formula  symmetry  system  expt.  theory  mean atomic volume [Å3/atom]
tetragonal MgPbO2  P4/nmm, tetragonal  -1.6% uniaxial strain parallel to [001]  -  GGA-PBEsol  17.8
W2MoO9  Cmmm  -3% biaxial strain in the (100) plane  -  MACE-MPA-0 (machine-learned potential)  14.9
rock-salt SiC  -  -  SiC (51-layer polytype, R3m): volume 10.34 Å³/atom (diffraction)  GGA-PBEsol  8.2
hexagonal GaBNP  P-6m2, hexagonal  (0001) plane strained biaxially by -2.4%  -  CHGNet 0.3.0+D3(BJ) (machine-learned potential)  14.7
rhombohedral Nb5C2N3  R-3m, rhombohedral  -  -  GGA-PBEsol  10.7
tetragonal FePdNiPt  P4/mmm, tetragonal  (001) plane strained biaxially by +1.2%  -  MACE-MPA-0 (machine-learned potential)  13.9
4H-Ag  P63/mmc  started as P63/mmc  volume 18.04 Å³/atom (diffraction)  GGA-PBE  17.8
stannite Cu2CdSnSe4  I-42m, tetragonal  +3% uniaxial strain parallel to [110]  unstrained Cu2CdSnSe4 (I-42m): volume 24.26 Å³/atom (diffraction)  GGA-PBEsol  24.3